DFT results

We ran GGA-PBEsol on Sn<sub>5</sub>S<sub>4</sub>Te [I4/m] and found that its V/N is 25 Å3/atom. When GaIn<sub>2</sub>Sc<sub>2</sub>N<sub>5</sub> [R3m] is calculated with GGA-PBEsol, the V/N is 11 Å3/atom. When Zn<sub>4</sub>TeSe<sub>3</sub> [P-43m] (at 4 GPa) is calculated with GGA-PBE, the V/N is 23 Å3/atom. We ran r²SCAN on hafnium germanate [P-4m2] and found that its V/N is 10 Å3/atom. In experiments on HfGeO4 (I41/a), the volume is 10.34 Å³/atom (diffraction). We ran SevenNet-0+D3(BJ) (machine-learned potential) on Bi4Se3Te3 [Pm] and found that its V/N is 29 Å3/atom. We ran GGA-PBE on HfTi<sub>2</sub>Sr<sub>3</sub>O<sub>9</sub> [P4/mmm] and found that its V/N is 13 Å3/atom. When MgZnSn2O6 [R3] (-2% biaxial strain in the (0001) plane) is calculated with GGA-PBE, the V/N is 12 Å3/atom. When Ti<sub>2</sub>N<sub>2</sub>O [Cmcm] (at 4 GPa) is calculated with PET-OMat-S (machine-learned potential), the V/N is 13 Å3/atom. We ran GGA-PBE on InAlO<sub>3</sub> [R3c] (at 15 GPa) and found that its V/N is 10 Å3/atom. We ran GGA-PBE on PbGe [F-43m] and found that its V/N is 33 Å3/atom. When ZrTiCrN<sub>3</sub> [Imm2] is calculated with GGA-PBE, the V/N is 10 Å3/atom. We ran WC on Co<sub>7</sub>Si<sub>4</sub> [P-6m2] and found that its V/N is 11 Å3/atom.